Calculated properties

| Crystal | Space group | Case | expt. | Functional | Remark | Result |
|---|---|---|---|---|---|---|
| intermetallic Ta$_3$Nb$_4$ | R3m, No. 160 | - | - | vdW-DF3-opt1 | - | computed band gap 0.00 eV |
| BaGa$_2$GeO$_6$ | R$\bar{3}$, No. 148 | - | - | SCAN | doubtful | hole conductivity effective mass (directional harmonic mean) 2.582 m_0 |
| titanium nickel germanide TiNi$_6$Ge$_6$ | P6/mmm, No. 191 | - | - | DFT (PBEsol) | - | density 8.334 g/cm³; mean distance to the closest neighbouring atom 2.434 Å; a 5.003 Å; cell length c 7.684 Å; Ti-site bond length averaged over the 20 nearest neighbours 3.013 Å |
| intermetallic Ta$_6$PdPt | Pm$\bar{3}$, No. 200 | -1.6% uniaxial strain along [111] | - | DFT (r2SCAN) | - | DOS near E$_F$ (about ±0.2 eV) 0.995 states/eV per atom; E$_{strained}$ − E$_{unstrained}$ 3.039 meV/atom; applied uniaxial stress (σ > 0 for tension) -3.521 GPa |
| CsHP$_2$MoO$_9$ | P2$_1$/c, No. 14 | - | a = 6.265, b = 14.231, c = 9.67 Å (single crystal, single-crystal X-ray diffraction, on the paper's own axes) | DFT (r2SCAN) | - | a 6.271 Å; unit cell dimension b 14.12 Å; density 3.313 g/cm³; mean distance to the closest neighbouring atom 1.601 Å; angle between the a and c axes of the conventional cell 99.79 degrees |
| tin tantalum oxide Sn$_2$Ta$_2$O$_7$ | C2/m, No. 12 | +3% biaxial strain in the (001) plane, other dimensions held | - | DFT (r2SCAN) | - | mean distance to the closest neighbouring atom 1.954 Å; shortest Ta–neighbor distance in the first coordination shell 1.871 Å; maximum distance from Ta to its first-shell neighbors 1.983 Å |
| LiTaS3 | Pnma | +3% biaxial strain in the (010) plane | - | DFT-LDA | - | computed band gap 0.83 eV |
| intermetallic Ni$_3$Co$_3$Ga$_2$ | Pmmm, No. 47 | - | - | TASK | - | DOS near E$_F$ (about ±0.2 eV) 0.828 states/eV per atom; degree of spin polarisation around E$_F$ -66.49 %; largest local spin magnetic moment μ$_{spin}$ 1.754 Bohr magnetons |